β-Si3N4(0001) slab capped with 6.0 NH2/nm² and 6.0 NH/nm², etch step (*N)2(*NH)TiF + HF(g) + H2O(g) → (*N)2TiF2···*NH2 + H2O(g) (HF adding across the Ti-N back bond (to *NH), with H2O as the proton's relay; Ti in place of the reacting Si atom), computational cell spanning 1.50 nm² in the surface plane
functional: r²SCAN+rVV10
zero-point correction to the activation barrier (from the adsorbed state): -0.09 eV
zero-point correction to the transition-state energy (relative to the separated reactants): 0.10 eV
zero-point correction to the co-adsorption energy of both molecules before reaction: 0.19 eV
zero-point correction to the reaction energy (from the separated reactants to the separated products): 0.15 eV

polar orthorhombic Hf0.5Zr0.5O2 (space group 29) with cation-site Al at 6.25% and compensating O vacancies on 1.56% of the O sublattice, ε = +1% (biaxial), (111) film, Hf15Zr15Al2O63 SQS supercell, uniform P reversal, spacer and polar layers trading places
functional: DFT-PBEsol
remark: not checked against measurements; another path to the same state is lower
switching barrier: 61.2 meV per formula unit

IrHCl2* → IrCl2* + H* on Ir(111)
functional: harmonic transition-state theory on r²SCAN+rVV10//rev-vdW-DF2
remark: the same calculation in rev-vdW-DF2 missed its lab check on barriers; a bond is so stretched that an adsorbate may be little more than its pieces
log10 of the backward rate constant in s⁻¹ (300 °C, per site at unit coverages): 10.3

gaseous MoO2Cl2(OMe2), name: dichloro(dimethyl ether)dioxomolybdenum
functional: ωB97M-V//ωB97X-D3(BJ)
remark: not checked against measurements
vertical ionization energy: 10.96 eV
adiabatic ionization energy (the cation is in loosely held pieces): 9.79 eV
vertical electron affinity: 1.48 eV
adiabatic electron affinity (the anion is in loosely held pieces): 2.55 eV
anion vertical detachment energy (the anion is in loosely held pieces): 3.49 eV

a-In-Zn-O (cation ratio In:Zn = 1:3), O atom (bonded to 2 In and 2 Zn; 3.77 Å from the defect) at interstitial H (charge +1; as a hydroxyl; nearest metals Zn at 2.4 Å, Zn at 2.4 Å, Zn at 2.4 Å, In at 2.5 Å and In at 2.7 Å)
functional: HSE06 on r²SCAN geometries
remark: such values missed their lab check; a learned potential made the glass
quadrupole coupling C_Q of ¹⁷O: -2.15 MHz

α-Ti in P63/mmc, Au on Ti's site
functional: RPBE
remark: the same calculation in PBEsol missed its lab check
relaxation volume: -1.3 Å³
slope of the formation energy with tensile biaxial strain in the (001) plane: 32 meV/%
slope of the formation energy with tensile strain under uniaxial stress along [100]: 10 meV/%

breaking of the Si-O bond in a cluster model of SiO2, Si(OH)2F-OSiH3, on reaction with H3PO4 in the aqueous phase, 3 additional explicit waters, etchant concentration 1 mol/L, associative mechanism, alternative to the lowest-energy path located
functional: PBE0-D3(BJ)/SMD//B3LYP-D4
remark: this method missed its lab check
Gibbs energy barrier at 25 °C (largest rise from the reactants or any minimum reached first): 65.7 kJ/mol

gaseous ZnEtF, name: ethylfluorozinc
functional: B2GP-PLYP-D3(BJ)//ωB97X-D3(BJ)
remark: not checked against measurements
adiabatic ionization energy: 9.80 eV

OSG (SiCOH) with a Si-CH2-Si to Si-O-Si ratio of 1:3 (Si32C16O48H32 cell), reaction Si-O + H2O → Si-OH + H-O of one molecule with one Si-O bond, site selected as typical, Si–O distance 1.63 Å, first shell of 4 O for the attacked Si and 2 Si for the leaving O, Si–O–Si = 144°
functional: r²SCAN+rVV10
remark: this method missed its lab check on reaction energies; the glass is a bond-switching model
free energy of reaction (each gas at 1 bar, 25 °C): 1.13 eV
free energy of reaction (each gas at 1 bar, 400 °C): 1.74 eV
free energy of reaction (each gas at 1 bar, 900 °C): 2.50 eV

solid Hf(C15H27NSi)(C5H5)(Me) (C15H27NSi has SMILES Cc1c(C)c(C)[c-]([Si](C)(C)[N-]C(C)(C)C)c1C), molecular crystal, space group Pna21, 4 formula units per primitive cell, hypothetical packing copied from the Zr analogue, an ordered model of a disordered crystal
functional: rev-vdW-DF2
remark: this method missed its lab check on differences between like compounds; this functional's sublimation energies depend on the pseudopotentials
static sublimation energy (no vibrations): 127.6 kJ/mol
sublimation enthalpy at 298 K (estimated as the static energy minus 2RT): 122.7 kJ/mol
energy to separate the crystal into unrelaxed molecules: 131.6 kJ/mol
energy change of a free molecule on relaxing from its shape in the crystal: -3.9 kJ/mol

Nb(110) at a terrace loading of 0.8 F/nm², etch step *NbF2 + *F → NbF3(g) (the Nb is an adatom, and takes F from the terrace), simulation cell with a 1.23 nm² cross-section parallel to the surface
functional: rev-vdW-DF2//r²SCAN+rVV10
remark: not checked against measurements
reaction energy (to the adsorbed products, before desorption): 0.52 eV

ferroelectric LiTaO3 in #161, Cl_O
functional: r²SCAN with HSE06 band edges
remark: a further charge may be stable; this method missed its lab check
highest stable charge: 1 e
lowest stable charge: 0.00 e

the reaction Ni(iPr-dad)* → Ni* + iPr-dad* on Ni/Si-terminated NiSi(111), iPr-dad: 1,4-diisopropyl-1,4-diazabutadiene
functional: harmonic transition-state theory on optB88-vdW//rev-vdW-DF2
remark: the same calculation in rev-vdW-DF2 missed its lab check on barriers; the barrier may be too low, as DFT didn't follow the whole path; the barrier may be far too high, as the path may not begin at the reactant's lowest pose
log10 of the forward rate constant in s⁻¹ (200 °C): 2.8
log10 of the forward rate constant in s⁻¹ (300 °C): 4.6
log10 of the forward rate constant in s⁻¹ (400 °C): 5.8

aqueous [TiO(H2PO4)(H2O)4]⁺, distorted octahedral, singlet, ligand bound by 1 phosphoryl O, protonated at phosphoryl O ×2; ligand, in any protonation state: phosphate
functional: B3LYP-D4/C-PCM with no outer waters
O-H bond length of the most positive H: 0.972 Å
zero-point energy: 372.0 kJ/mol
coordination number of Ti: 6

gas-phase dissociative electron attachment e⁻ + GeH2MeCl → GeHMeCl⁻ + H
functional: CCSD(T)//ωB97X-D3(BJ)
remark: not checked against measurements
thermochemical threshold energy at 0 K: 1.43 eV

gas-phase dipolar dissociation e⁻ + YCl3(AsH3) → YCl3⁻ + AsH3⁺ + e⁻
functional: r²SCAN-D4//ωB97X-D3(BJ)
remark: not checked against measurements
thermochemical threshold energy at 0 K: 8.84 eV

Ti–Cd pair (neutral atoms, isolated), lowest state found, impact parameter b = 0, vs. E_cm
functional: scalar-relativistic CCSD(T)
remark: not checked against measurements
distance of closest approach (at 1000 eV): 0.603 Å
distance of closest approach (at 3000 eV): 0.4155 Å

O-vacancy defect in an a-In-Zn-O film composition of In:Zn = 1:1 (atomic)
functional: DFT-HSE06
remark: a learned potential made the glass; not checked against measurements
standard deviation over samples of the long-range migration barrier from the deepest site (charge +2): 0.15 eV

O-for-Te substitution in a freestanding monolayer of GaTe
functional: DFT-HSE06
remark: depends on the cell's size; such values missed their lab check
transition level above valence band (0/-1): 2.20 eV
transition level below conduction band (0/-1): -0.03 eV
transition level relative to the vacuum level (0/-1): -3.53 eV

wurtzite GaN co-doped with Li (4.17% of cation sites) and Hf (8.33% of cation sites), 0 GPa, Ga42Hf4Li2N48 quasirandom supercell, single configuration
functional: DFT-HSE06
remark: this method missed its lab check
computed band gap (counting any defect levels): 2.76 eV

3C-SiC, O_C, charge state +2, free-carrier scattering neglected
functional: PBEsol (partly with r²SCAN force constants) + T-matrix and Boltzmann transport
remark: the same calculation in r2SCAN missed its lab check on dopants that give free carriers; the defect's scattering is probably a little low; may not be converged in the phonon mesh
threshold defect concentration (lowering the lattice thermal conductivity at 300 K by 10%): 9e+18 cm⁻³
threshold defect concentration (lowering the lattice thermal conductivity at 300 K by 50%): 1.7e+20 cm⁻³

V_O in low-density a-InGaZnO4 (5.24 g/cm³)
functional: DD-PBE0
remark: a learned potential made the glass; not checked against measurements
standard deviation over sites of the transition level (+2/0): 0.35 eV
standard deviation over sites of the transition level (+2/0, after any downhill hop at each charge): 0.21 eV
standard deviation over sites of the transition level (+2/0, with both charges kept at one site): 0.36 eV

Br–Sn pair (neutral atoms, isolated), lowest-lying state found, measured from the free-atom dissociation limit
functional: scalar-relativistic Hartree-Fock
remark: not checked against measurements
interaction energy (2.2 Å apart): -1.371 eV

a-SiO2 with an OH site density of 4.1 sites/nm², reaction O-[C2H6ClSi]* + Ru(EtCp)2 → O-Ru(EtCp)* + [C2H6ClSi]EtCp (Ru(EtCp)2 = bis(ethylcyclopentadienyl)ruthenium) at a full inhibitor layer of dichlorodimethylsilane (bound by SiMe2Cl2 + H* → SiC2H6Cl* + HCl; 2.8 per nm²), cell footprint 1.45 nm²
functional: ωB97M-V//r²SCAN+rVV10
remark: not checked against measurements; from a constrained structure, not a true saddle; one patch of a glass that a learned potential made; the slab has a lower form
transition-state energy (relative to the separated reactants): 4.32 eV
activation barrier (from the adsorbed state): 5.05 eV

La3In4Ge in I4/mcm
functional: DFT-r2SCAN
lattice constant a: 8.690 Å
lattice constant c: 12.158 Å
measured: a = 8.517, c = 11.902 Å (single crystal, single-crystal X-ray diffraction)

the reaction dmap* → CH3N(CH3)CH2C(CH3)O* + H* on Ni(111), dmap: 1-dimethylamino-2-propoxide
functional: harmonic transition-state theory on rev-vdW-DF2
remark: this method missed its lab check on barriers
log10 of the forward rate constant in s⁻¹ (200 °C): 5.6
log10 of the forward rate constant in s⁻¹ (300 °C): 6.9
log10 of the forward rate constant in s⁻¹ (400 °C): 7.9
log10 of the backward rate constant in s⁻¹ (300 °C, per site at unit coverages): 7.0

BaSi in #63, r2SCAN cell and atomic positions, with b > a > c
functional: DFT-r2SCAN
mean Fermi velocity: 4.43 ×10⁵ m/s

hydroxylated monoclinic HfO2(-111) surface (2.3 terminal OH/nm², 2.3 bridging OH/nm²), intact adsorbed imidazole, θ = 0.76 nm⁻²
functional: r²SCAN on r²SCAN+rVV10 geometries
shift of the vacuum level by the adsorbate (relative to the adsorbate-free surface): -1.17 eV

vacant O site near the boundary between non-crystalline SiO2 and non-crystalline InGaZnO4 (model 2), 6.4 Å into the amorphous InGaZnO4 from interface 2, total charge +2, reaction: H in the O vacancy + H on a nearby anion → the vacancy + H2
functional: DFT-r2SCAN
remark: one path at one site in one model; an end point may not be fully relaxed; not checked against measurements
forward barrier: 1.19 eV
reverse barrier: 0.41 eV
reaction energy (final less initial state): 0.78 eV

parallel-plate capacitor of wurtzite-type Al0.67Sc0.33N(0001) with both Al(111) plates grounded, single-domain ordered alloy film of 8 cation planes, less abundant cation in zigzag chains, atomically sharp contacts to fcc aluminum strained to the film, first plane at the interface P points away from
functional: r²SCAN+rVV10
remark: not checked against measurements; an electrode reconstructed
out-of-plane polar cation-anion offset in cation plane 7: 0.50 Å
out-of-plane polar cation-anion offset in cation plane 8: 0.55 Å

wurtzite GaN with Ca on 8.33% of the cation sites and Ge on 8.33% of the cation sites, stress-free, one quasi-random Ga40Ca4Ge4N48 cell
functional: DFT-HSE06
remark: not checked against measurements
static permittivity perpendicular to c (at fixed strain): 9.74
static permittivity along c (at fixed strain): 10.76

gas-phase reaction Ru(C2H5)Cp(CO)2 → RuHCp(CO)2 + C2H4
functional: optB88-vdW//PBE0-D3(BJ)
remark: the same calculation in ωB97M-V missed its lab check on main-group barriers; a bond opens before this saddle, over an unknown barrier
activation enthalpy at 298 K (one step): 182.1 kJ/mol